First-principles data

Formula  Symmetry  Theory  Remark  Result  expt.
K2Cu3Ge5O14  P-1, no. 2  Boltzmann equation in r2SCAN+U+rVV10  without scattering by spins  lattice thermal conductivity along the least conductive direction at 300 K (dispersion-corrected r2SCAN+U) 1.39 W m-1 K-1; highest-to-lowest directional LTC ratio at T = 300 K in r2SCAN+U with dispersion correction 2.38; orientation-averaged phonon thermal conductivity at 300 K calculated with vdW-corrected r²SCAN+U 2.42 W m-1 K-1  -
Cu2Mg(PO4)2  P1, no. 1  Boltzmann equation in r2SCAN+U+rVV10  without scattering by spins  lattice thermal conductivity along the least conductive direction at 300 K (dispersion-corrected r2SCAN+U) 4.63 W m-1 K-1; highest-to-lowest directional LTC ratio at T = 300 K in r2SCAN+U with dispersion correction 1.83; orientation-averaged phonon thermal conductivity at 300 K calculated with vdW-corrected r²SCAN+U 6.69 W m-1 K-1  -
Cu3MgV4O14  P1, no. 1  Boltzmann equation in r2SCAN+U+rVV10  without scattering by spins  lattice thermal conductivity along the least conductive direction at 300 K (dispersion-corrected r2SCAN+U) 0.73 W m-1 K-1; ratio of κph along the most conductive direction to that along the least conductive (300 K, Boltzmann equation, r²SCAN+U) 1.96; Tr(κph)/3 at 300 K from the phonon Boltzmann equation at the r2SCAN+U level 1.17 W m-1 K-1  -
delafossite CuFeO2  R-3m  Boltzmann equation in r2SCAN+U+rVV10  without scattering by spins  lattice thermal conductivity along the least conductive direction at 300 K (dispersion-corrected r2SCAN+U) 18.14 W m-1 K-1; highest-to-lowest directional LTC ratio at T = 300 K in r2SCAN+U with dispersion correction 1.93; orientation-averaged phonon thermal conductivity at 300 K calculated with vdW-corrected r²SCAN+U 23.76 W m-1 K-1  thermal conductivity = 8.6 W/(m K) (301 K)